Formula	Symmetry	Theory	Result	experiment
alpha-Zr	P6_3/mmc	vdW-DF3-opt2	sound velocity, longitudinal 4.62 km/s; shear wave velocity 2.21 km/s; Debye temperature 259 K	longitudinal speed of sound 4.695 km/s (polycrystal, 298 K, ultrasonic), transverse speed of sound 2.3 km/s, Debye temperature 290 K (compiled low-temperature limit)
penroseite (NiSe2)	-	r²SCAN+D3	sound velocity, longitudinal 4.79 km/s; shear wave velocity 2.95 km/s; Debye temperature 371 K	Debye temperature 297 K (calorimetric, low-temperature limit)
layered perovskite RuSr2O4	I4/mmm	vdW-DF3-opt2	sound velocity, longitudinal 6.31 km/s; shear wave velocity 3.42 km/s; Debye temperature 476 K	Debye temperature 410 K (calorimetric, T^3 term of the specific heat)
cubic pyrochlore Re2Cd2O7	-	BEEF-vdW	sound velocity, longitudinal 5.54 km/s; shear wave velocity 3.00 km/s; Debye temperature 427 K	Debye temperature 458 K
α-Tl	-	OFR2	sound velocity, longitudinal 1.92 km/s; shear wave velocity 0.726 km/s; Debye temperature 77.7 K	longitudinal speed of sound 1630 m/s (hcp), transverse speed of sound 480 m/s, Debye temperature 79 K (hcp)
fluorite CaF2	-	DFT (LDA)	sound velocity, longitudinal 6.92 km/s; shear wave velocity 3.71 km/s; Debye temperature 528 K	longitudinal speed of sound 6.66 km/s (fluorite, polycrystal), transverse speed of sound 3.66 km/s (fluorite, polycrystal), Debye temperature 474 K (fluorite, calorimetric)
L12 In3Yb	-	LAK	sound velocity, longitudinal 3.28 km/s; shear wave velocity 1.94 km/s; Debye temperature 216 K	-
half-Heusler NiMnSb	-	vdW-DF3-opt2	sound velocity, longitudinal 4.90 km/s; shear wave velocity 2.55 km/s; Debye temperature 332 K	Debye temperature 312 K (bulk, from wave vector dependent scattering, inelastic neutron scattering)
TaPbSe2	P-6m2	DFT (r2SCAN)	sound velocity, longitudinal 3.26 km/s	-
YNi2B2C	I4/mmm	rVV10	sound velocity, longitudinal 6.76 km/s; shear wave velocity 3.48 km/s; Debye temperature 517 K	Debye temperature 525 K (body-centred tetragonal borocarbide, single crystal, from elastic constants, resonant ultrasound spectroscopy)
CoSb3	Im-3	OFR2	sound velocity, longitudinal 4.87 km/s; shear wave velocity 2.91 km/s; Debye temperature 337 K	longitudinal speed of sound 4590 m/s (skutterudite), transverse speed of sound 2.83 km/s (skutterudite, 298 K, 99% dense), Debye temperature 307 K (from the speed of sound)
tetragonal γ-AlLiO2	-	DFT (PBE)	sound velocity, longitudinal 7.97 km/s; shear wave velocity 4.52 km/s; Debye temperature 676 K	AlLiO2 (phase not stated): Debye temperature 676 K (calorimetric, low-temperature heat capacity)